First-principles data

Crystal, Space group, Case, Method, Remark, E_form [eV per atom], observed
cubic BaCl2, Fm-3m, -, PET-MAD-S 1.6 (machine-learned potential), -, -3.0, BaCl2 (Pnma): formation enthalpy -205.6 kcal/mol (298 K)
ε-dititanium nitride, "P4_2/mnm, tetragonal", -, PBE, -, -1.3, formation enthalpy -397.4 kJ/mol (handbook value quoted as experimental)
Y2ScAlN4, "R3m, rhombohedral", -, PBE, -, -1.5, -
GeSb2Se2Te2, R-3m, -, PET-OMAD-S (machine-learned potential), -, -0.1, -
Ti3CN2, Immm, -, PBE, -, -1.5, -
Ni5AgIn6, "Pmmm, orthorhombic", -, PBEsol, doubtful: it includes the strain energy of another functional's geometry, -0.1, -
Mo2V2Se3Te5, "Pm, monoclinic", "ultrathin sheet, 1 layer", PBE+D3(BJ), -, -0.3, -
Sr2ZrTiO6, "I4/m, tetragonal", -, PBE, -, -3.2, -
Pt4AlTlP3I3, "P3m1, trigonal", -, PW91, doubtful: it includes the strain energy of another functional's geometry, -0.2, -
spinel cadmium gallium oxide, -, -, PBEsol, -, -1.7, formation enthalpy -324.1 kcal/mol (298 K)
rhombohedral scandium(III) fluoride, "R-3c, rhombohedral", -, LDA, doubtful, -4.2, ScF3 (Pm-3m): formation enthalpy -396 kcal/mol (298 K)
Si3GeC2, "Cc, monoclinic", -, PBE+D3, doubtful: it includes the strain energy of another functional's geometry, 0.1, -
InGaSSe, R3m, -, SevenNet-0+D3(BJ) (machine-learned potential), -, -0.6, -
Zn2STe, R3m, -, MACE-MPA-0 (machine-learned potential), -, -0.6, -
Mg3CdH2F6, "C2/m, monoclinic", -, PBE+D3(BJ), doubtful: it includes the strain energy of another functional's geometry, -2.4, -
GeS2O6, "P2_1/c, monoclinic", -, r2SCAN, -, -1.4, -
GaVC2, P63mc, -, revPBE, doubtful: it includes the strain energy of another functional's geometry, 0.4, -
Zr2GaBi, "Amm2, orthorhombic", -, PBE, doubtful: it includes the strain energy of another functional's geometry, -0.3, -
IrPd2NiGe2, P-4m2, -, PBE, doubtful: it includes the strain energy of another functional's geometry, -0.3, -
SrPbRuFeO6, "F-43m, cubic", -, PBE, -, -1.5, -
Sn2Ge2Te3Se, -, ultrathin sheet, PBEsol, -, -0.1, -
SnGe2Si5, "Cm, monoclinic", -, r2SCAN+rVV10, doubtful: it includes the strain energy of another functional's geometry, 0.1, -
Sc4O3Se2S, "C2, monoclinic", -, r2SCAN+D3(BJ), -, -2.7, -
monoclinic LiYO2, -, -, PBEsol, -, -3.0, -